Computed values

Calculations on In2Se3 [I41md, No. 109] with r2SCAN+rVV10 (remark: without LO-TO splitting) yield a maximum zone-center phonon frequency (no LO-TO splitting) of 247 cm-1. When In2Se3 (3-layer polytype, R3m) is measured, the highest zone-centre phonon is 247.5 cm⁻¹ (powder, Raman).